Computed values

At the MACE-MPA-0 (machine-learned potential) level, HfTa3Si3Ge (Pm) (remark: without LO-TO splitting) shows a top zone-centre optical mode of 427 cm^-1.
According to MACE-MPA-0 (machine-learned potential), TiCoAgAl (P4mm) (-2.4% (001) biaxial strain) has a cell volume per atom of 14.3 Å3/atom.
According to SCAN, alpha-WB (-0.8% (001) biaxial strain) has an average DOS within approximately ±0.2 eV of the Fermi level of 0.277 states/eV per atom.
Measurements on HgTe (F-43m) find a shear modulus of 14.6 GPa (290 K, Hill average from single-crystal stiffnesses), a Young's modulus of 39.4 GPa (290 K, Hill average from single-crystal stiffnesses), a C11 of 53.86 GPa (single crystal, 290 K, ultrasonic), a C12 of 36.76 GPa (single crystal, 290 K, ultrasonic), a C44 of 21.16 GPa (single crystal, 290 K, ultrasonic) and a Poisson's ratio of 0.344 (isotropic average of measured elastic constants). According to PBEsol, coloradoite (HgTe) has a Hill-averaged shear modulus GH of 14.01 GPa, a Young's modulus (Voigt–Reuss–Hill average) of 37.82 GPa, an elastic constant C11 of 52.31 GPa, an elastic constant C12 of 36.70 GPa, an elastic constant C44 of 20.71 GPa and a ν (Hill average) of 0.350.
As measured, InN (P63mc) has a volume of 15.39 Å³/atom (diffraction). At the GFN1-xTB (tight binding) level, rock-salt InN (Fm-3m) shows a cell volume per atom of 14.3 Å3/atom.
At the PBE+D3(BJ) level, MoAsBr (R3m) (at 1 GPa) shows a cell volume per atom of 19.4 Å3/atom.
At the r2SCAN level, Ti4NbN5 (R-3m) shows an average DOS within approximately ±0.2 eV of the Fermi level of 0.430 states/eV per atom.
At the LAK level, TiW3CN3 (P3m1) shows an average DOS within approximately ±0.2 eV of the Fermi level of 0.338 states/eV per atom, a spin polarization around the Fermi energy of -6.68 % and a largest single-site spin moment (m_max) of 0.623 Bohr magnetons.
According to RPBE, CdSnO2 (P4/nmm) has an average DOS within approximately ±0.2 eV of the Fermi level of 0.193 states/eV per atom.
According to GW (G0W0@PBE), GeSiS4 (I-4) (under uniaxial strain of +3% in the [001] direction) has a calculated E_gap of 3.75 eV.
As measured, Ti (Im-3m) has a volume of 17.68 Å³/atom (298 K, diffraction). According to PBEsol, β-Ti has a cell volume per atom of 16.7 Å3/atom.
According to PBEsol, Mg3Sb2P4 (P-43m) (+2.4% (001) biaxial strain) (remark: without LO-TO splitting) has a top zone-centre optical mode of 319 cm^-1.
At the PBE level, Ti2NBr (P-6m2) shows an average DOS within approximately ±0.2 eV of the Fermi level of 0.654 states/eV per atom, a mean Fermi speed of 2.830 10⁵ m/s, a Hill-averaged shear modulus GH of 77.23 GPa, a Young's modulus (Voigt–Reuss–Hill average) of 191.8 GPa, an elastic constant C11 of 269.1 GPa and an elastic constant C12 of 71.77 GPa.
According to r2SCAN, PbGe7 (Amm2) has a min. optical phonon freq. at Γ (imag. as negative) of 28.90 cm^-1.
According to PBE, CuAlW2O8 (C2/c) (remark: doubtful: it includes the strain energy of another functional's geometry) has a ΔEf of -2.10 eV per atom.
According to PBE, BeZn3S4 (P3m1) (remark: doubtful) has a min. optical phonon freq. at Γ (imag. as negative) of 61.87 cm^-1.
According to PBE, LuMn4As2 (P42/mnm) has a ΔEf of -0.40 eV per atom.
According to RPBE+D3, rock-salt RbF (-2% (110) biaxial strain) has a CBM effective mass of 0.50 m_e.
According to PBE, cubic SrZrO3 has a calculated minimum direct energy gap of 3.624 eV.
According to r2SCAN, Cs2Tl3VO4 (Ibam) has a largest single-site spin moment (m_max) of 0.000 Bohr magnetons.
Experimentally, ZnSe (F-43m) has a density of 5.26 g/cm³ (theoretical density) and a = 5.667 Å (cubic). According to PBEsol, zinc-blende ZnSe (F-43m) has a density of 5.348 g/cm³, an average distance from each atom to its closest neighbor of 2.442 angstrom, a lattice constant a of 5.639 angstrom and a shortest Zn–X distance (X any atom) of 2.442 angstrom.
At the RPBE level, Ag2InGaO4 (P2/m) (remark: doubtful: the gap is so narrow that the bands may be inverted) shows a hole eff. mass (directional harmonic avg.) of 0.801 m_e.
According to PBE+U, CsVTeO6 (Imma) has a cell volume per atom of 14.7 Å3/atom.
According to LDA, Zn2STe (P3m1) (P3m1 order with 12% unlike pairs) has a relative energy vs. the P3m1 ordering with 25% heteroatomic pairs of -1.239 meV/atom.